Simulation summary

Te-I was studied in PBE+D3(BJ) (remark: without LO-TO splitting), where its highest zone-center phonon frequency equals 127 cm-1. Experiment gives it a highest zone-centre phonon of 141.1 cm⁻¹ (hexagonal (trigonal) tellurium, Raman). Within PBEsol, elpasolite Na2LiAlH6 (uniaxial [110] strain of -2%) (remark: without LO-TO splitting) is found to have a highest zone-center phonon frequency of 1665 cm-1. Within PBE, Mg2SSe (P3m1) (at 4 GPa) (remark: without LO-TO splitting) is found to have a highest zone-center phonon frequency of 357 cm-1. dhcp Co (P6_3/mmc) was studied in PBE (remark: without LO-TO splitting), where its highest zone-center phonon frequency equals 235 cm-1. Within SevenNet-0 (machine-learned potential), MgMn5S3Se3 (P3m1) (remark: without LO-TO splitting) is found to have a highest zone-center phonon frequency of 305 cm-1. Within PET-OMat-S (machine-learned potential), ordered In0.5Ga0.5N (R3m) (remark: without LO-TO splitting) is found to have a highest zone-center phonon frequency of 621 cm-1. RuPt3Ni4Si8 (Pm) was studied in PET-OMat-S (machine-learned potential) (remark: without LO-TO splitting), where its highest zone-center phonon frequency equals 466 cm-1. Within rigid-ion Morse (force field), Sr2ZrTiO6 (P4/mmm) (remark: without LO-TO splitting) is found to have a highest zone-center phonon frequency of 963 cm-1. Within PBE, R8 Si (R-3) (+2% biaxial strain in (0001), no Poisson relaxation) (remark: without LO-TO splitting) is found to have a highest zone-center phonon frequency of 440 cm-1. Experimentally, unstrained Si (diamond cubic, Fd-3m) has a highest zone-centre phonon of 520 cm⁻¹ (single crystal, micro-Raman). Within WC, NbMo4 (Fmmm) (remark: without LO-TO splitting) is found to have a highest zone-center phonon frequency of 258 cm-1. Within LDA, Ge2InGaTe5 (R3m) (remark: without LO-TO splitting) is found to have a highest zone-center phonon frequency of 197 cm-1. Within PBEsol, CSiO4 (F-43m) (remark: without LO-TO splitting) is found to have a highest zone-center phonon frequency of 1304 cm-1. Within MACE-MPA-0 (machine-learned potential), ordered Cd0.5Zn0.5Te (P-4m2) (uniaxial [100] strain of -0.5%) (remark: without LO-TO splitting) is found to have a highest zone-center phonon frequency of 154 cm-1. Within PET-OMat-S (machine-learned potential), GaAl2BN4 (Pm) (remark: without LO-TO splitting) is found to have a highest zone-center phonon frequency of 887 cm-1. Within SevenNet-0 (machine-learned potential), CuAuSn8 (C222) (remark: without LO-TO splitting) is found to have a highest zone-center phonon frequency of 131 cm-1. Sr2HfMnO6 (I4/m) was studied in PET-OMat-S (machine-learned potential) (remark: without LO-TO splitting), where its highest zone-center phonon frequency equals 772 cm-1.